Computed values

According to r²SCAN, PbSiO3 (lead(II) metasilicate) in Pcca has a formation energy of -2.29 eV per atom. In the lab, PbSiO3 (phase not stated) shows a formation enthalpy of -273.7 kcal/mol (298 K).

According to DD-r2SCANH with spin-orbit coupling, beta-TeO2 in Pbca has a calculated energy band gap of 4.08 eV. As measured, it has an optical gap of 3.7 eV (optical absorption).

At the r²SCAN level, Nd2Fe14Co3C3 in R-3m shows a formation energy of -0.04 eV per atom.

At the r2SCAN+rVV10 level, the hafnium tin nitride Hf3SnN in Pm-3m shows a total magnetic moment per atom of 0.00 μB/atom.

At the r2SCAN+D4 level, PH4Cl5 in Cm shows a volume of 22.5 A^3/atom.

At the r2SCAN+rVV10 level, the sodium iridium arsenide NaIr2As2 in I4/mmm shows a volumetric mass density of 9.54 g/cm³, a decomposition energy ΔE_d (compound minus competing phases) of 35 meV per atom, an E_coh of 4.88 eV per atom and a Fermi-level density of states of 0.26 per eV per atom.

At the r²SCAN level, bismutocolumbite (bismuth orthoniobate) shows a total magnetic moment per atom of 0.00 μB/atom.

According to r²SCAN, zavaritskite (bismuthyl fluoride) has a volume of 14.5 A^3/atom. When it is measured, the volume is 14.66 Å³/atom (diffraction).

At the r2SCAN+rVV10 level, the lithium mercury scandium telluride Li2HgSc2Te5 in R3m shows a lowest zone-center optical phonon frequency of 22 cm⁻¹ and a highest optical phonon frequency for q → 0 including the nonanalytic term of 329 cm⁻¹.

At the r2SCAN+U level, BaHgCrF4 in I-4m2 shows a calculated energy band gap of 1.82 eV.

According to r2SCAN+rVV10, the thallium bismuth cadmium selenide TlBiCdSe3 in R3m has a volumetric mass density of 7.18 g/cm³, a decomposition energy ΔE_d (compound minus competing phases) of 29 meV per atom and an E_coh of 2.94 eV per atom.

According to HSE06, Rb2NaAsF6 in Fm-3m has a calculated energy band gap of 5.99 eV.

At the r²SCAN level, Ag2FeSiS4 in Pc shows a largest atom-resolved magnetic moment of 3.26 μ_B, a magnetization of 0.00 T and a FM stabilisation energy against the most favourable competing order of -6 meV per magnetic atom.

According to r²SCAN, chromium aluminium carbide MAX phase has a volumetric mass density of 5.27 g/cm³, a decomposition energy ΔE_d (compound minus competing phases) of -14 meV per atom, an E_coh of 4.68 eV per atom and a Fermi-level density of states of 0.44 per eV per atom. Experimentally, it has a density of 5.21 g/cm³ (ceramic).

According to PBE, GdCo3B2 in P6/mmm has a volume of 11.0 A^3/atom. As measured, it has a volume of 11.29 Å³/atom (diffraction).

According to r²SCAN, Pd3Tl2TeS in R3m has a volumetric mass density of 9.72 g/cm³, a decomposition energy ΔE_d (compound minus competing phases) of 24 meV per atom, an E_coh of 3.46 eV per atom and a Fermi-level density of states of 0.49 per eV per atom.